At the TASK level, ordered Rb$_{0.5}$Na$_{0.5}$LiS in P4mm shows a theoretical band gap of 5.06 eV. According to PBEsol, GaNbSc$_2$C in P4/mmm has a formation energy of -0.55 eV per atom. In experiments on unstrained CeO2 (cubic fluorite, Fm-3m), the smallest direct gap is 3.27 eV (powder, UV-vis absorption). According to HSE06, ceria (CeO$_2$) in Fm-3m (-1% biaxial strain parallel to (001)) has a theoretical smallest direct gap of 3.704 eV. According to PET-MAD-S 1.6 (machine-learned potential), Na$_2$CsAs in R-3m has a lowest optical phonon at the zone centre (negative if imaginary) of 36.29 cm⁻¹. At the WC level, Ge$_2$SiC in Pmm2 shows a density of states within about 0.2 eV of the Fermi level of 0.219 states/eV per atom and a mean Fermi velocity of 9.257 10⁵ m/s. According to PBEsol, Hf$_6$CNO in P312 (-4.5% [1-100] uniaxial strain) (remark: without LO-TO splitting) has a highest zone-center phonon frequency of 633 cm⁻¹. According to r²SCAN, ThCu$_2$Sb$_2$ in P-3m1 has a formation energy of -0.46 eV per atom. According to LDA, In$_2$PdLaSi in Imm2 has a formation energy of -0.60 eV per atom. According to PBEsol, MgAuCsTe$_2$ in Cmme (remark: without LO-TO splitting) has a highest zone-center phonon frequency of 282 cm⁻¹. At the r²SCAN level, RaBaSe$_2$ in Pmmn (superlattice period 2 + 2) shows a volume of 38.4 Å³ per atom. According to PET-OMAD-S (machine-learned potential), Ba$_4$AsTe$_2$I in I4/mmm (remark: without LO-TO splitting) has a highest zone-center phonon frequency of 145 cm⁻¹. According to PBEsol, SnNi$_6$Hf in P4/mmm has a volume of 12.4 Å³ per atom. Experimentally, Cu2GeTe3 (phase not stated) has a thermal conductivity of 13 W/(m K) (sample with excess Te), a thermal conductivity of 13 W/(m K) (polycrystal, 298 K) and a thermal conductivity of 0.13 W/(cm K), or 13 W/(m K) (300 K, with excess Ge). According to PBEsol, Cu$_2$GeTe$_3$ in P31m (remark: metallic, and in good metals electrons carry most of the heat; the lattice part leaves out scattering by electrons, so may be too high) has a lowest optical phonon at the zone centre (negative if imaginary) of 33.96 cm⁻¹, a mean lattice thermal conductivity at 300 K of 1.599 W/(m K), a lattice thermal conductivity across the c axis at 300 K of 1.490 W/(m K), a lattice thermal conductivity along the c axis at 300 K of 1.816 W/(m K) and a mean lattice thermal conductivity at 300 K with a single isotope of each element of 1.609 W/(m K). According to G0W0+BSE, SnCdK$_2$O$_4$ in I-4 has a refractive index at 589 nm with excitons of 1.922. According to HSE06, Rb4RuO4 in C2/m has a mean electron effective mass of 3.65 electron masses. According to mBEEF, Ru$_3$WTa$_4$ in P4/mmm has a volume of 15.6 Å³ per atom.